Computed values

lead tin iodide Pb2SnI6 (P-3m1); rVV10; volume per atom: 42.2 Å³/atom
Al2AsSb (R3m), +1.6% biaxial strain in the (10-10) plane; SevenNet-0 (machine-learned potential); volume per atom: 27.0 Å³/atom
indium gallium aluminum arsenide InGa2AlAs4 (Cm), +0.75% [001] uniaxial strain; LDA; volume per atom: 23.5 Å³/atom
bismuth telluride Bi2Te3 (R-3m); PBE+D3(BJ); volume per atom: 33.6 Å³/atom [experiment: volume 33.87 Å³/atom (diffraction)]
Ba2PCl (R-3m), +1.6% [11-20] uniaxial strain; revPBE+D3(BJ); volume per atom: 35.1 Å³/atom [experiment: unstrained Ba2PCl (R-3m): volume 35.15 Å³/atom (diffraction)]
aluminum gallium nitride AlGa3N4 (Cc); PET-OMAD-S (machine-learned potential); volume per atom: 11.2 Å³/atom
aluminum antimonide AlSb; GGA-PBEsol; volume per atom: 29.3 Å³/atom [experiment: volume 28.86 Å³/atom (diffraction)]
TlBiS2 (R-3m); PET-OMat-S (machine-learned potential); volume per atom: 27.7 Å³/atom [experiment: volume 26.59 Å³/atom (295 K, diffraction)]
Ba-Bi compound Ba4Bi3 (I-43d); GGA-PBEsol; volume per atom: 41.1 Å³/atom [experiment: volume 41.94 Å³/atom (diffraction)]
yttrium tantalum oxide YTaO4 (P21), (001) biaxial strain, ε = -1%; PET-OMat-S+D3(BJ) (machine-learned potential); volume per atom: 11.7 Å³/atom [experiment: unstrained YTaO4 (P2/c): volume 12.25 Å³/atom (diffraction)]
CsCl-type TiCo, -1.5% [111] uniaxial strain; LDA (remark: doubtful); volume per atom: 12.2 Å³/atom
beta-InSe; r2SCAN+rVV10; volume per atom: 29.6 Å³/atom
strontium lead tin oxide Sr2PbSnO6 (I4/m), at a pressure of 6 GPa; AM05; volume per atom: 13.6 Å³/atom
PbSi3C2Ge2 (P3m1); rev-vdW-DF2; volume per atom: 16.7 Å³/atom
Au2PbCO (Amm2); GGA-PBEsol; volume per atom: 16.9 Å³/atom
rock-salt SnS (Fm-3m); GGA-PBEsol; volume per atom: 23.6 Å³/atom [experiment: volume 24.39 Å³/atom (diffraction)]
gallium arsenide GaAs, (001) biaxial strain, ε = -0.75%; rSCAN; volume per atom: 22.7 Å³/atom [experiment: unstrained GaAs (F-43m): volume 22.59 Å³/atom (diffraction)]
Pt-Co-Ni compound PtCoNi6 (R-3m); SCAN; volume per atom: 11.2 Å³/atom
sodium lanthanum titanium oxide NaLaTi2O6 (P4/mmm); GGA-PBE; volume per atom: 11.9 Å³/atom
Cr-Ga compound CrGa4 (C2/m), (001) biaxial strain, ε = +2%; GGA-PBE; volume per atom: 16.5 Å³/atom
MoAl (Cmmm); PET-OMat-S (machine-learned potential); volume per atom: 15.3 Å³/atom
RuSeTe (Pmn21); GGA-PBE; volume per atom: 21.0 Å³/atom
GeSi3O8 (C2), (001) biaxial strain, ε = +0.8%; LDA; volume per atom: 13.9 Å³/atom
CsYOS (Pmm2); GGA-PBE; volume per atom: 30.6 Å³/atom